We ran WC on SnGe3Si2N8 (Pm) (+2.4% uniaxial deformation along [100]) (remark: doubtful) and found that its hole mass (harmonic mean over directions) is 1.667 m_e.
We ran PET-OMat-S (machine-learned potential) on WSiC2 (P3m1) (+1% uniaxial deformation along [11-20]) and found that its volume is 11.7 Å³/atom.
When HgCoAlO4 (Imma) is calculated with PBE+U, the volume is 11.1 Å³/atom.
When cesium titanium trichloride (P63/mmc) (under biaxial strain of -1.5% in the (0001) plane) is calculated with RPBE, the density of states within about 0.2 eV of the Fermi level is 0.557 states/eV per atom and the spin polarisation near the Fermi level is 87.71 %.
We ran PET-OMAD-S (machine-learned potential) on SiGe (P63mc) (under biaxial strain of -1.5% in the (11-20) plane) and found that its volume is 20.8 Å³/atom.
We ran PBEsol on Hf2VTiN4 (Cmmm) (cell parameters taken from Hf2ZrTiN4) and found that its mean distance to the nearest neighbour is 2.219 Å and its mean distance from the V site to its 6 nearest neighbours is 2.237 Å.
When GeHfO3 (Amm2) is calculated with PBEsol, the formation energy is -2.54 eV/atom.
We ran PBE on CoAl3Cu2 (P4mm) (at 1.5 GPa) and found that its volume is 13.4 Å³/atom.
We ran r2SCAN on B1 strontium oxide and found that its volume is 17.3 Å³/atom. Experimentally, it has a volume of 14.99 Å³/atom (diffraction).
When Cd4MgZnSe2Te4 (P3m1) is calculated with PBEsol, the computed smallest direct gap is 0.471 eV.
When PZT 50/50 (R3m) is calculated with MACE-MPA-0 (machine-learned potential), the energy relative to the P4/mmm structure is -40.90 meV/atom.
When 3C-silicon carbide (under biaxial strain of +1.5% in the (001) plane) is calculated with MACE-MPA-0 (machine-learned potential) (remark: without LO-TO splitting), the highest zone-center phonon frequency is 731 cm-1. When unstrained SiC (3C (zinc blende), F-43m) is measured, the highest zone-centre phonon is 797.5 cm⁻¹ (292 K, FTIR reflectance).
When TiNb2TaC4 (P2/m) is calculated with r2SCAN, the shortest distance from Ti to its first shell of neighbours is 2.199 Å and the longest distance from Ti to its first shell of neighbours is 2.201 Å.
When Al2BAs3 (P3m1) is calculated with PBEsol+D3(BJ)+SOC, the computed band gap is 0.21 eV.
We ran r2SCAN on BaLaTi2O6 (Fm-3m) and found that its volume is 12.4 Å³/atom.
When RbLaS2 (R-3m) (under biaxial strain of +1.2% in the (10-10) plane) is calculated with PBEsol, the lowest optical phonon at the zone centre (negative if imaginary) is 64.31 cm⁻¹, the mean electronic relative permittivity is 4.782 and the long-wavelength refractive index (mean over directions) is 2.187.
We ran PBEsol on CaMg4La (F-43m) and found that its formation energy is -0.11 eV/atom.
When VFe6Ge6 (P6/mmm) is calculated with PBE, the lattice constant a is 5.012 Å and the lattice constant c is 8.013 Å.
We ran PBE on KTiS2 (R-3m) and found that its density of states within about 0.2 eV of the Fermi level is 0.443 states/eV per atom, its mean Fermi velocity is 1.939 10⁵ m/s, its spin polarisation near the Fermi level is 60.73 % and its largest spin moment on one atom is 0.769 μB.
When Pd3Ni4 (R-3m) (no spin) is calculated with WC (remark: doubtful), the density of states within about 0.4 eV of the Fermi level is 1.949 states/eV per atom.
When Zr4CN3 (Pmmm) (cell parameters taken from Ti4CN3) is calculated with PBEsol, the density of states within about 0.2 eV of the Fermi level is 0.251 states/eV per atom.
We ran rev-vdW-DF2 on Ga2TeSe (R3m) (under biaxial strain of -1.2% in the (0001) plane) and found that its lowest optical phonon at the zone centre (negative if imaginary) is 49.78 cm⁻¹.
When Ga2AlP3 (I-4m2) is calculated with PBEsol, the hole mass (harmonic mean over directions) is 0.249 m_e, the shear modulus (Hill average) is 49.77 GPa, the Young's modulus (Hill average) is 124.7 GPa, the elastic constant C11 is 159.2 GPa and the elastic constant C12 is 32.21 GPa.
We ran r2SCAN on Ti2PtPdSi2 (Pmn21) (+2.4% uniaxial deformation along [001]) and found that its lattice constant a is 3.750 Å, its lattice constant b is 6.317 Å, its lattice constant c is 7.543 Å, its density is 8.428 g/cm³, its mean distance to the nearest neighbour is 2.495 Å and its shortest distance from Ti to its first shell of neighbours is 2.632 Å.